SnGe3S2Se2 (Pm), +1.6% biaxial strain in the (001) plane | rVV10 | calculated E$_{g}$ 1.03 eV
ordered In$_{0.25}$Al$_{0.75}$N (P3m1, No. 156) | revPBE+D3(BJ) | mean atomic volume 11.6 A^3/atom
ordered WS$_{0.5}$Se$_{1.5}$, freestanding sheet | LDA (remark: doubtful) | E$_{vac}$ − E$_{VBM}$ 5.68 eV
ordered Ba$_{0.5}$Sr$_{0.5}$CrO$_{3}$ (Fm$\bar{3}$m, No. 225) | r2SCAN | DOS within ~0.2 eV of E$_{F}$ 0.769 states/eV per atom | maximum local spin moment 1.957 Bohr magnetons
gamma-TiCu (P4/nmm), at 6 GPa | EAM (force field) (remark: without LO-TO splitting) | top zone-centre optical mode 292 cm^-1
cubic potassium cadmium trifluoride (Pm$\bar{3}$m, No. 221), at 1.5 GPa | PBEsol | mean atomic volume 16.6 A^3/atom [experiment: KCdF3 (Pnma) at ambient pressure: volume 16.13 Å³/atom (diffraction)]
monoclinic indium(II) selenide (C2/m, No. 12), +3.6% biaxial strain in the (001) plane | PBE+D3(BJ) | mean atomic volume 26.0 A^3/atom
CsAuTe (Pmma, No. 51), -3.6% biaxial strain in the (001) plane, other dimensions held | PBEsol | frequency of the lowest Γ-point optical mode (negative values denote imaginary frequencies) 43.56 cm^-1
WReO6 (P4/mmm) | PET-OMAD-S (machine-learned potential) | Hill-averaged shear modulus G$_{H}$ 127.6 GPa | VRH-averaged elastic modulus E 325.5 GPa | elastic stiffness constant C$_{11}$ 633.1 GPa | elastic stiffness constant C$_{12}$ 47.09 GPa | elastic stiffness constant C$_{13}$ 46.44 GPa | elastic stiffness constant C$_{33}$ 628.4 GPa
3R-CuRhO$_{2}$, -1.6% uniaxial strain along [1-100] | GLLB-SC (remark: doubtful) | electron effective mass m* 0.57 m0
PtCu$_{2}$ (P$\bar{3}$m1, No. 164) | PBE | ΔE$_{f}$ -0.10 eV atom⁻¹
TiSnF$_{8}$, freestanding sheet, -2% biaxial strain in its plane | PET-MAD-S 1.6 (machine-learned potential) | strain energy per atom 9.941 meV per atom | mean normal membrane stress (tension positive) -2.640 N/m
ordered Ga$_{1.5}$Al$_{0.5}$O$_{3}$ (R3, No. 146), +2% biaxial strain in the (0001) plane, other dimensions held | PBE | strain energy per atom 11.60 meV per atom | mean in-plane normal stress in the tension-positive convention 9.700 GPa
Ga2AlP3 (I-4m2), +1% uniaxial strain along [100] | GW (G0W0@PBEsol) | calculated E$_{g}$^dir 2.343 eV
CoPd$_{2}$Ni$_{3}$ (Amm2, No. 38), -1.2% biaxial strain in the (001) plane | PET-OMat-S (machine-learned potential) | strain energy per atom 2.265 meV per atom | mean in-plane normal stress in the tension-positive convention -2.542 GPa
Sr$_{2}$TiSnO$_{6}$ (Fm$\bar{3}$m, No. 225) | PBEsol | mean atomic volume 12.6 A^3/atom